{"compound": "Ga2Al2SnO8", "space_group": "C2/m", "method": "MACE-MPA-0 (machine-learned potential)", "V/N [Å^3/atom]": 11.6}
{"compound": "CdInAlO4", "space_group": "R3m", "method": "LAK", "V/N [Å^3/atom]": 12.6}
{"compound": "La2Ti3AuSi4", "space_group": "P-4m2", "method": "DFT-LDA", "V/N [Å^3/atom]": 18.7}
{"compound": "As1 Cu3 Se4", "space_group": "I-42m", "method": "DFT (PBE)", "V/N [Å^3/atom]": 22.2}
{"compound": "Ge1 Si2 Sn1", "space_group": "P-4m2", "system": "under biaxial strain of -1% in the (110) plane", "method": "DFT (PBEsol)", "V/N [Å^3/atom]": 23.8}
{"compound": "Mg6CdFeO8", "space_group": "P4/mmm", "system": "+0.5% biaxial strain in the (001) plane", "method": "PET-OMat-S (machine-learned potential)", "V/N [Å^3/atom]": 10.5}
{"compound": "Hf1 O4 Zr1", "space_group": "P2_1", "system": "under biaxial strain of +1.2% in the (010) plane", "method": "SevenNet-l3i5 (machine-learned potential)", "V/N [Å^3/atom]": 12.1}
{"compound": "RuNi2Si6", "space_group": "P-3m1", "method": "DFT (PBE)", "V/N [Å^3/atom]": 14.1}
{"compound": "beta-quartz SiO2", "system": "under biaxial strain of -3% in the (0001) plane", "method": "DFT (PBEsol)", "V/N [Å^3/atom]": 13.5, "lab value": "unstrained SiO2 (P6222): volume = 13.23 Å³/atom (diffraction)"}
{"compound": "O4 Ti1 V1", "space_group": "Pnc2", "system": "-2% strain applied along the [001] axis", "method": "DFT (PBEsol)", "V/N [Å^3/atom]": 9.8}
{"compound": "In1 O4 Sr1 V1", "space_group": "I4mm", "system": "5 GPa", "method": "DFT (PBEsol)", "V/N [Å^3/atom]": 12.4}
{"compound": "Ba1 O5 Zr2", "space_group": "C2/m", "method": "DFT (PBEsol)", "V/N [Å^3/atom]": 15.1}
{"compound": "Co3 Fe1", "space_group": "Cmmm", "system": "+0.75% strain applied along the [001] axis", "method": "MACE-MPA-0 (machine-learned potential)", "V/N [Å^3/atom]": 11.2}
{"compound": "WC-type NbN", "method": "r2SCAN+rVV10", "V/N [Å^3/atom]": 11.0, "lab value": "volume = 10.44 Å³/atom (diffraction)"}
{"compound": "Mn3 Ru4", "space_group": "R3", "system": "10 GPa", "method": "DFT (PBE)", "V/N [Å^3/atom]": 12.4}
{"compound": "high-temperature clinoenstatite (MgSiO3)", "system": "-0.5% strain applied along the [100] axis", "method": "rigid-ion Morse (force field)", "V/N [Å^3/atom]": 11.0, "lab value": "unstrained MgSiO3 (Pbca): volume = 10.41 Å³/atom (diffraction)"}